First-principles data

1. hexagonal Ir (P6_3/mmc), (0001) face, 15.5 Å thick: HISS calculated bandgap 0.00 eV; vs observed: bulk Ir (Fm-3m): band gap = 0 eV (a metal, no gap)